DFT results

Q: What does HSE06 give for lanthanum aluminum indium oxide (La2AlInO6) (space group #148)?
A: The calculated band-gap energy is 5.9 eV.

Task: estimate the HSE06 result for intermetallic WRu2Ni (space group #123).
Answer: ΔEf 0.0 eV atom⁻¹

Q: What does PET-MAD-S 1.6 (machine-learned potential) give for rock-salt titanium(III) nitride (space group #225)?
A: The volume per atom is 10 Å³ per atom.
As measured, it has a volume of 9.49 Å³/atom (diffraction).

Q: What does HSE06 give for ordered Sn0.25Si0.25Ge0.5 (space group #31)?
A: The calculated band-gap energy is 0.4 eV.

Q: What does PET-MAD-S 1.6+D3(BJ) (machine-learned potential) give for CsK2F3 (space group P-3m1)?
A: The C44 is 21.47 GPa, the Poisson's ratio (Voigt–Reuss–Hill average) is 0.304, the longitudinal sound velocity vl (polycrystalline) is 3.883 km s⁻¹, the transverse acoustic velocity vT in polycrystalline form is 2.061 km s⁻¹ and the Debye temperature ΘD from the average sound velocity is 248.6 K.

Task: estimate the rVV10 result for indium gallium aluminum antimonide (InGa2AlSb4) (space group #121) (remark: without LO-TO splitting).
Answer: maximum zone-center phonon frequency (no LO-TO splitting) 299 cm^-1

Q: What does r2SCAN-L give for intermetallic LaPd2Ga (space group #166)?
A: The DOS near EF (about ±0.2 eV) is 0.565 states/eV per atom and the average electron speed at the Fermi level is 5.338 10⁵ m/s.

Q: What does DD-RSH-CAM give for Cs2SnBrCl3I2 (space group Fmm2) (+1% biaxial strain in the (100) plane)?
A: The calculated minimum direct band gap is 3.455 eV.

Q: What does r2SCAN+D3(BJ) give for hafnium selenide (Hf3Se2) (space group #139) (+1% axial strain in the [110] direction)?
A: The volume per atom is 21 Å³ per atom.

Q: What does r2SCAN give for CdBe3Se3Te (space group #160)?
A: The hole conductivity effective mass (directional harmonic mean) is 0.407 m_0.

Q: What does LDA give for Cs2Ga2As2O (space group #12)?
A: The calculated minimum direct band gap is 1.066 eV.

Task: estimate the PBEsol result for strontium cadmium phosphide (Sr2CdP2) (space group #156).
Answer: calculated band-gap energy 0.3 eV

Q: What does optB88-vdW give for Sn3Te2Se (space group R32)?
A: The DOS near EF (about ±0.2 eV) is 0.337 states/eV per atom.

Task: estimate the r2SCAN result for Na2MgGeTe4 (space group #121).
Answer: lowest zone-center optical phonon frequency (negative if imaginary) 52.48 cm^-1

Task: estimate the PBEsol result for Na2ScInI6 (space group R3).
Answer: volume per atom 38 Å³ per atom

Q: What does SevenNet-l3i5 (machine-learned potential) give for BaAlF6 (space group Fm-3m)?
A: The volume per atom is 21 Å³ per atom.

Task: estimate the optB86b-vdW result for intermetallic TiNiCuAl (space group #216) (remark: without LO-TO splitting).
Answer: maximum zone-center phonon frequency (no LO-TO splitting) 305 cm^-1

Q: What does MS2 give for Al6P5As (space group #156)?
A: The ΔEf is -0.7 eV atom⁻¹.

Task: estimate the vdW-DF3-opt1 result for intermetallic V3Cu2 (space group #139) (under an applied pressure of 3 GPa).
Answer: volume per atom 12 Å³ per atom

Q: What does r2SCAN give for MgCu2SiS2Se2 (space group #42) (remark: without LO-TO splitting)?
A: The maximum zone-center phonon frequency (no LO-TO splitting) is 467 cm^-1.

Q: What does PBEsol give for calcium lanthanum yttrium oxide (Ca3LaY3O9) (space group #146)?
A: The lowest zone-center optical phonon frequency (negative if imaginary) is 74.24 cm^-1, the average ε∞ is 4.012, the long-wavelength refractive index n∞ averaged over polarisation directions is 2.003 and the ne − no is -0.027.

Q: What does LDA+SOC give for lithium hydroselenide (space group #38) (remark: doubtful: it includes the strain energy of another functional's geometry)?
A: The ΔEf is -0.6 eV atom⁻¹.

Q: What does AM05 give for Ti2W3CN4 (space group #156) (remark: doubtful: it includes the strain energy of another functional's geometry)?
A: The ΔEf is -1.0 eV atom⁻¹.

Q: What does PBEsol give for Mg2ZrN2 (space group P-3m1)?
A: The bulk resistivity at room temperature is 18 uOhm cm.

Task: estimate the r2SCAN result for intermetallic Rh2CoNi (space group #12).
Answer: mean distance d_avg of the 12 nearest atoms from the Rh site 2.609 Å

Task: estimate the LDA result for intermetallic Cu3Al (space group #194).
Answer: ΔEf -0.2 eV atom⁻¹
When Cu3Al (phase not stated) is measured, the formation enthalpy is -16.8 kcal/mol (298 K).

Task: estimate the HISS result for intermetallic PtZn2Ga (space group #123) (remark: doubtful).
Answer: average electron speed at the Fermi level 12.41 10⁵ m/s

Task: estimate the PBEsol result for AgCuGa2SeSTe2 (space group #1).
Answer: transverse acoustic velocity vT in polycrystalline form 1.992 km s⁻¹ and Debye temperature ΘD from the average sound velocity 228.9 K

Task: estimate the LDA result for PtNi2Al3 (space group P4/mmm).
Answer: DOS near EF (about ±0.2 eV) 0.379 states/eV per atom

Q: What does MACE-MPA-0 (machine-learned potential) give for Mg2SnSiP4 (space group I-4)?
A: The C44 is 38.98 GPa, the Poisson's ratio (Voigt–Reuss–Hill average) is 0.335, the longitudinal sound velocity vl (polycrystalline) is 6.357 km s⁻¹, the transverse acoustic velocity vT in polycrystalline form is 3.165 km s⁻¹ and the Debye temperature ΘD from the average sound velocity is 370.9 K.

Task: estimate the r2SCAN+D4 result for Cs2TlCl5 (space group I4mm) (remark: without LO-TO splitting).
Answer: maximum zone-center phonon frequency (no LO-TO splitting) 284 cm^-1

Q: What does MACE-MPA-0 (machine-learned potential) give for Pd2Ga2Ge (space group P-3m1) (remark: without LO-TO splitting)?
A: The maximum zone-center phonon frequency (no LO-TO splitting) is 208 cm^-1.